Computed values

Calculations on Mg2CdSc6In3 (space group C2/m) (+2.4% biaxial strain in the (100) plane) with r2SCAN-L yield a computed bandgap of 0.0 eV.
When unstrained ZnGa2Se4 (defective stannite, I-42m) is measured, the band gap is 2.44 eV (single crystal, 0 K, temperature-dependent optical absorption). With TASK, we obtain for defect stannite zinc gallium selenide (on the lattice of ZnAl2Se4) a computed direct gap Eg,dir of 2.368 eV.
With TM, we obtain for ZrTaRu2 (space group Fm-3m) a density of states within about 0.2 eV of the Fermi energy of 0.833 states/eV per atom and an average electron speed at the Fermi level of 3.938 10⁵ m/s.
Calculations on BaRhAl2 (space group R-3m) with AM05 yield a density of states within about 0.2 eV of the Fermi energy of 0.751 states/eV per atom and an average electron speed at the Fermi level of 4.943 10⁵ m/s.
Experimentally, LuPO4 (I41/amd) has a formation enthalpy of -1956 kJ/mol (powder, 298.15 K, oxide-melt solution calorimetry). With DFT (r2SCAN), we obtain for zircon-type lutetium orthophosphate a formation energy per atom of -3.3 eV/atom.
With DFT (r2SCAN), we obtain for ordered Mg₀.₅Cd₀.₂₅Hg₀.₂₅S₀.₅Se₀.₅ (space group #25) (+3% biaxial strain in the (010) plane) a frequency of the lowest Γ-point optical mode (negative values denote imaginary frequencies) of 29.46 cm^-1, an average high-frequency dielectric constant of 5.520 and a directionally averaged long-wavelength refractive index of 2.349.
Calculations on SnGe₂S₅Te (space group #1) with r2SCAN+D3(BJ) yield a formation energy per atom of -0.3 eV/atom.
Calculations on AgScGeS₄ (space group #82) with SOGGA (remark: doubtful: it relaxed to a cell whose proportions differ from the given one's by over 8%) yield a computed bandgap of 1.5 eV.
Calculations on Cs2NbOF5 (space group I4mm) with DFT (PBEsol) yield a computed direct gap Eg,dir of 4.606 eV.
With DFT (PBEsol), we obtain for beta-lead(IV) oxide (space group #136) (+1% biaxial strain in the (110) plane) a strain energy Es of 3.101 meV/atom and an average in-plane stress (tensile positive) of 3.417 GPa.
With DFT (PBEsol), we obtain for InScZnO₄ (space group #160) a frequency of the lowest Γ-point optical mode (negative values denote imaginary frequencies) of 79.77 cm^-1, an average high-frequency dielectric constant of 4.650 and a directionally averaged long-wavelength refractive index of 2.156.
Calculations on CdN₆ (space group #5) with HISS+SOC yield a computed direct gap Eg,dir of 4.781 eV.
Calculations on WRu2Ga (space group P4/mmm) with vdW-DF3-opt1 yield a volume of 14 Å3/atom.
With HISS, we obtain for MgZrTiO₅ (space group #36) (at 4 GPa) a computed bandgap of 5.9 eV.
Calculations on rock-salt TiC (space group Fm-3m) (-1% uniaxial strain along [111]) with GFN1-xTB (tight binding) yield a frequency of the lowest Γ-point optical mode (negative values denote imaginary frequencies) of 382.2 cm^-1.
With r2SCAN+D3(BJ)-ATM, we obtain for ZnSiPSb (space group #9) (+1.5% biaxial strain in the (001) plane) a computed direct gap Eg,dir of 0.960 eV.
With SevenNet-l3i5+D3(BJ) (machine-learned potential), we obtain for NbOClBr2 (space group C2) a frequency of the lowest Γ-point optical mode (negative values denote imaginary frequencies) of 29.57 cm^-1.
With DFT (r2SCAN), we obtain for ZrTiSb₂O (space group #12) (remark: without LO-TO splitting) an ω_max(Γ) of 689 cm^-1.
Calculations on VCr (space group #221) with PET-OMAD-S (machine-learned potential) yield a volume of 12 Å3/atom.
Experimentally, unstrained Al4C3 (R-3m) has a volume of 11.42 Å³/atom (diffraction). Calculations on rhombohedral aluminium carbide (-3% biaxial strain in the (10-10) plane) with PET-MAD-S 1.6 (machine-learned potential) yield a volume of 11 Å3/atom.
Calculations on NbInPb (space group #63) (on the lattice of NbInSn) with hybrid DFT (HSE06) yield a computed bandgap of 0.0 eV.
Calculations on SrAsH (space group #160) with PET-OMat-S (machine-learned potential) yield a volume of 23 Å3/atom.
Measurements on unstrained Na3Sb (P63/mmc) find a volume of 29.48 Å³/atom (diffraction). With DFT (r2SCAN), we obtain for cubic sodium antimonide (-0.5% uniaxial strain along [001]) a volume of 26 Å3/atom.
With DFT (r2SCAN), we obtain for SrPtWO6 (space group P312) a computed direct gap Eg,dir of 2.283 eV.